First-principles data

When ordered In0.5Al0.5S (space group P6_3mc) is calculated with r2SCAN+rVV10, the bulk modulus is 35 GPa.

When PtSnTe (space group Pca2_1) is calculated with HSE06, the theoretical least direct gap is 0.38 eV and the theoretical band gap with spin-orbit coupling is 0.17 eV.

We ran r2SCAN on FeCoGa6 (space group Cmmm) and found that its largest atomic moment is 0.81 μB, its magnetisation is 0.09 T, its size of the spin polarisation at Fermi level is 77 % and its lead of parallel spins over the best other order is 22 meV per magnetic atom.

When CuMg2O3 (100) (space group P2_1/c) is calculated with r2SCAN+U+rVV10, the surface energy is 1.34 J/m².

We ran r2SCAN+rVV10 on TeO2 (space group C2/c) and found that its volume is 14.7 Å³ per atom. When TeO2 (P41212) is measured, the volume is 14.70 Å³/atom (diffraction).

When Cu11MnAs4S13 (space group I-4) is calculated with r2SCAN, the volume is 18.3 Å³ per atom.

When TaW2CoB3 (space group Cmcm) is calculated with r2SCAN (remark: the magnetic order is undecided), the net moment is 0.08 μB per atom.

When Cu2V2O7 (space group Fdd2) is calculated with r2SCAN, the density is 4.03 g/cm³, the energy above competing phases is 8 meV/atom and the cohesive energy is 5.25 eV/atom. In experiments on it, the density is 3.969 g/cm³ (α, single crystal, measured density).

When trigonal K2GeF6 is calculated with r2SCAN, the volume is 14.0 Å³ per atom. Experiment gives it a volume of 14.13 Å³/atom (diffraction).

We ran r2SCAN+rVV10 on AsPO5 (110) (space group C2/c) and found that its surface energy is 0.98 J/m².

We ran r2SCAN+rVV10 on Cs10Si4Te2Se (space group Cm) and found that its energy above competing phases is 39 meV/atom.

We ran r2SCAN+U on Rb2FeO4 (space group Pnma) (remark: the magnetic order is undecided) and found that its net moment is 0.00 μB per atom.

We ran vdW-DF3-opt2 on GeW18S35 (space group P3m1) and found that its density is 7.78 g/cm³ and its energy above competing phases is 41 meV/atom.

When MgIn4ON4 (space group Pmc2_1) is calculated with HSE06, the theoretical band gap is 0.92 eV.

We ran r2SCAN on ThPaO4 (space group Fd-3m) and found that its bulk modulus is 193 GPa.

We ran r2SCAN on AuAl (space group P2_1/c) and found that its volume is 17.5 Å³ per atom.

We ran HSE06 on CsSiTe2 (space group C2/m) and found that its theoretical band gap is 1.67 eV.

We ran HSE06 on ordered Hg0.5Zn0.5Te (space group I-42d) and found that its net moment is 0.00 μB per atom.

We ran the study of adsorption in BEEF-vdW (on RPBE's structures) on TiInB (0001) (space group P-6m2) and found that its spread of the adsorption energy of CO over BEEF-vdW's ensemble is 0.05 eV.

When Rh2(SO4)3 (space group R-3) is calculated with r2SCAN, the energy of formation is -1.20 eV per atom.

When Sr2PaN3 (010) (space group Fddd) is calculated with r2SCAN+rVV10, the ionization potential is 2.76 eV.

When MoSi2-type Au2Al is calculated with r2SCAN with the RPA's correction, the mean energy of a set of vacancies with the RPA's correction is 0.60 eV.

When CaPd2Ga2 (space group I4/mmm) is calculated with r2SCAN, the bulk modulus is 88 GPa.

We ran r2SCAN on GaCrSiO5 (space group Pnnm) and found that its density is 4.14 g/cm³, its energy above competing phases is 16 meV/atom and its cohesive energy is 5.68 eV/atom.

When In12Sn5Te12 (space group I-43m) is calculated with r2SCAN+rVV10, the density is 5.57 g/cm³, the energy above competing phases is 28 meV/atom and the cohesive energy is 3.06 eV/atom.

We ran r2SCAN on ZrTi2C2 (space group R-3m) and found that its volume is 13.4 Å³ per atom.

We ran HSE06 on NaSnP (space group P63mc) and found that its theoretical band gap is 1.07 eV. In the lab, it shows a band gap of 0.95 eV (powder, diffuse reflectance).

We ran GW (G0W0@r2SCAN) on ZnAl2TiN4 (space group Pc) (start: r²SCAN) and found that its theoretical band gap is 4.70 eV.

When ErIr3B (111) (space group Pm-3m) is calculated with r2SCAN (remark: on (111), next to Er and Ir), the barrier to splitting adsorbed N2 in r2SCAN is 1.45 eV, the barrier to splitting gaseous N2 in r2SCAN is 0.78 eV, the energy of N2's fragments side by side in r2SCAN is -0.29 eV and the transition-state energy for splitting N2 in r2SCAN is 0.78 eV.

We ran r2SCAN on Hf2RuPb (001) (space group P4/nmm) and found that its surface energy is 0.19 J/m².

When Sr2CrRuO8 (space group I-4m2) is calculated with r2SCAN, the volume is 16.0 Å³ per atom.

We ran PBEsol on Ba2LaIn4B4N4 (space group P-6m2) and found that its density is 5.30 g/cm³, its energy above competing phases is 108 meV/atom and its states at Fermi level is 0.39 per eV per atom.